crystal  symmetry  theory  V/N [Å3/atom]  measured
LuHfF7  P21  r2SCAN  15  -
InSb  R-3m  r²SCAN+rVV10  35  InSb (F-43m): volume 33.98 Å³/atom (diffraction)
Mn4NaO8  P41  r²SCAN+U  11  -
GaCo3  Pm-3m  r2SCAN  12  -
cubic double perovskite CrSr2SbO6  -  PBE  13  -
CuY2O4  I4/mmm  r²SCAN+rVV10  12  -
MgSiF6  R-3  r2SCAN  11  -
Cs3GdI6  P-31c  PBE  63  -